Computed values

When CuMnO2 in P-1 (-1% uniaxial strain along [100]) is calculated with mBJ, the largest spin moment on one atom is 3.553 μB. As measured, unstrained CuMnO2 (triclinic, magnetically ordered, P-1) has an ordered moment of 3.05 μB (powder, for Mn, earlier neutron diffraction). We ran r²SCAN on La2VNiO6 in R-3 (+0.5% biaxial strain in the (0001) plane) (remark: not the ground state) and found that its largest spin moment on one atom is 1.622 μB, its energy relative to the unstrained cell is 0.514 meV/atom and its mean in-plane stress, positive in tension is 1.661 GPa. When SrMnAs₂ in #139 (at a pressure of 1.5 GPa) is calculated with r²SCAN, the largest spin moment on one atom is 3.589 μB. When NaCrSe₂ in #164 is calculated with HSE, the largest spin moment on one atom is 3.165 μB. When NaCrSe2 (R-3m) is measured, the ordered moment is 2.36 μB (for Cr, powder neutron diffraction).